Computed values

Formula & Space group & Case & experiment & Method & Remark & Result \\
\hline
Sr2SnTiO6 & P4/mmm & - & - & MS2 & doubtful: it includes the strain energy of another functional's geometry & E$_{form}$ -2.89 eV/atom \\
ordered Ba$_{0.5}$Sr$_{0.5}$HfO$_{3}$ & I$\bar{4}$2m & -1% biaxial strain in the (110) plane & - & PET-OMAD-S (machine-learned potential) & - & strain energy 3.287 meV/atom; average of the two in-plane principal stresses (tension taken as positive) -3.854 GPa \\
TaCo$_{3}$ & R$\bar{3}$m & at 5 GPa & TaCo3 (α, Cu3Au type, Pm-3m) at ambient pressure: density 12.25 g/cm³ (X-ray density, metastable phase, X-ray diffraction); TaCo3 (R-3m) at ambient pressure: a = 5.186, c = 18.87 Å (diffraction) & PBEsol & - & a-axis length 5.059 Å; lattice parameter c 18.40 Å; D$_{calc}$ 13.11 g/cm³; mean nearest-neighbour (NN) spacing 2.444 Å; shortest Co nearest-neighbor distance 2.387 Å \\
Ti$_{2}$HfMoSi$_{4}$ & Pmm2 & at 2 GPa & - & PBE & - & average volume per atom 15.3 Å^3/atom \\
Ru3Co2NiCu2 & C222 & - & - & revPBE & - & calculated band gap 0.00 eV \\
Zr$_{2}$TiPdSi$_{4}$ & Pm & +2.4% biaxial strain in the (010) plane & - & r²SCAN & - & a-axis length 5.157 Å; lattice parameter b 3.635 Å; lattice parameter c 7.383 Å; D$_{calc}$ 5.388 g/cm³; mean nearest-neighbour (NN) spacing 2.516 Å; shortest Zr–neighbor distance in the first coordination shell 2.693 Å \\
copper indium sulfide (CuInS$_{2}$) & R3m & - & - & PBEsol & doubtful: it includes the strain energy of another functional's geometry & total energy with respect to the I$\bar{4}$2d structure 59.52 meV/atom \\
Sn$_{3}$PtSe$_{8}$ & P$\bar{3}$m1 & -1.6% biaxial strain in the (0001) plane & - & r2SCAN+rVV10 & - & strain energy 5.949 meV/atom; average of the two in-plane principal stresses (tension taken as positive) -2.402 GPa \\
L10 PtNi & P4/mmm & at 16 GPa & - & PBEsol & - & ΔV/V -5.223 % \\
TaSiC$_{2}$ & P3m1 & +1% biaxial strain in the (0001) plane & - & PBEsol & - & ε$_{zz}$ (z normal to the (0001) plane) -0.743 % \\
SnZnTe2 & - & sheet & - & PBE & doubtful & CBM depth below vacuum 4.57 eV \\
Co$_{2}$Ag$_{3}$Al & P2/m & - & - & LDA & - & N(E) within ~0.2 eV of E$_{F}$ 1.034 states/eV per atom; degree of spin polarisation around E$_{F}$ -60.51 %; largest atomic spin magnetic moment 0.720 μ_B \\
Tl$_{4}$HfSnF$_{12}$ & P$\bar{3}$m1 & - & - & HSEsol & - & calculated band gap 5.33 eV \\
PbMgSSe & Pmm2 & - & - & WC & - & calculated lowest direct band-gap energy E$_{dir}$ 0.227 eV \\
KSbO3 & R-3 & +6.75% shear strain between [0001] and [11-20] & - & r²SCAN & - & strain energy 5.994 meV/atom; τ$_{shear}$ 1.875 GPa \\
CaCdZn$_{10}$ & P6/mmm & - & - & LDA & doubtful & N(E) within ~0.4 eV of E$_{F}$ 0.343 states/eV per atom \\